DFT results

DFT (PBEsol) predicts that WGeSi (#65) (remark: without LO-TO splitting) has a highest Γ-point phonon frequency of 403 1/cm.
DFT (PBE) gives the (11-20) surface of strontium subnitride (#166) (9.5 Å film) a work function of 2.18 eV.
PBE+rVV10L predicts that a 2D slab of Hf2ZrS6 (#12) (1 layer) has an E_vac − E_CBM of 5.23 eV.
DFT (PBE) predicts that TiNbO4 (#119) has a lattice parameter a of 3.924 Å, a unit-cell parameter c of 9.802 Å, a D_calc of 4.505 g/cm³, an avg. NN distance rNN of 2.006 Å and an average distance from Nb to its 6 nearest neighbors of 2.011 Å.
DFT (PBEsol) predicts that the (11-20) surface of ScCu2N2I (#187) (4.8 Å film) has a calculated electronic band gap of 0.00 eV.
DFT (PBEsol) gives hafnium monosilicide (#194) a formation energy from the elements of -0.46 eV per atom. When HfSi (Pnma) is measured, the formation enthalpy is -142 kJ/mol (298 K).
PBE0@PBE predicts that In substituting for Ga (site 1 of 2) in defect chalcopyrite ZnGa2Te4 (I-4) (1 in 10) has a calculated maximum gap around the Fermi energy of 2.460 eV and a calculated E_gap (HOMO-LUMO) of 2.460 eV. As measured, undoped ZnGa2Te4 (defect chalcopyrite, I-4) has a band gap of 1.35 eV (298 K, structure uncertain).
r2SCAN+SOC predicts that vacancy-ordered double perovskite caesium hexachloroplatinate has an electron band mass of 0.95 m₀.
DFT (PBEsol) predicts that the (110) surface of Li2IrGa (F-43m) (10.5 Å film) has a work function of 3.90 eV.
DFT (PBEsol) gives the (010) surface of TiW7 (#65) (4.5 Å film) (remark: doubtful) an average DOS within approximately ±0.2 eV of the Fermi level of 1.261 states/eV per atom.
DFT (PBE) gives the (11-20) surface of Cd2SeTe (#156) (4.5 Å film) a surface energy σ of 0.16 J/m2.
DFT (PBEsol) predicts that Co_Ti in NiAs-type titanium arsenide (#194) (under -0.8% of biaxial strain in the (0001) plane, 1 in 18) has a lattice parameter a of 3.583 Å, a unit-cell parameter c of 6.057 Å, an average bond length at the dopant site (6 nearest neighbors) of 2.463 Å and a relative change in mean atomic volume of -0.901 %.
PBE0@PBE predicts that the (110) surface of SnPtS4 (Imma) (10.2 Å film) has an ionisation energy of 6.84 eV.
DFT (PBEsol) predicts that Cr substituting for Mo in WMoSi4 (Fddd) (1 in 4) has a ΔE_sub of 0.61 eV.
DFT-LDA predicts that InAlSe3 (#155) has a VRH shear modulus G of 27.90 GPa, a VRH Young's modulus of 74.45 GPa, a second-order elastic constant C11 of 121.6 GPa, a second-order elastic constant C12 of 63.96 GPa, a second-order elastic constant C13 of 46.55 GPa and a second-order elastic constant C33 of 118.8 GPa.
DFT (PBE) gives the (100) surface of PtNiSi2 (#31) (5.2 Å film) a surface energy σ of 1.63 J/m2.
DFT (PBEsol) gives the (10-10) surface of AlCu (#166) (6.4 Å film) an avg. NN distance rNN of 2.486 Å, a film thickness (nucleus to nucleus) of 5.063 Å and a shortest interatomic distance d_min of 2.463 Å.
r2SCAN meta-GGA gives the (100) surface of HfZrTi4N6 (#12) (9.2 Å film) an average DOS within approximately ±0.2 eV of the Fermi level of 0.330 states/eV per atom.
HSE06 hybrid DFT predicts that the (100) surface of yttrium tantalate (#119) (4.0 Å film) has a calculated electronic band gap of 5.89 eV. In experiments on YTaO4 (P2/c), the optical gap is 5.1 eV (at an unstated temperature, from absorption and luminescence, on a powder).
DFT-LDA gives the (001) surface of monoclinic ZrO2 (P21/c) (5.3 Å film) an E_vac − E_CBM of 3.60 eV. In the lab, ZrO2 (phase not stated) shows an electron affinity of 2.5 eV.
HSE06@PBE gives the (11-20) surface of GaAlP2 (#156) (9.6 Å film) an ionisation energy of 6.09 eV.
DFT-LDA predicts that the (11-20) surface of Al2NP (#156) (3.4 Å film) has an E_vac − E_CBM of 3.32 eV.
DFT-LDA gives the (11-20) surface of AlB2-type chromium diboride (4.4 Å film) a work function of 5.83 eV. In experiments on CrB2 (P6/mmm), the work function is 3.2 eV (298 K).
HSEsol predicts that Yb4Se3S (#221) has a calculated electronic band gap of 0.79 eV.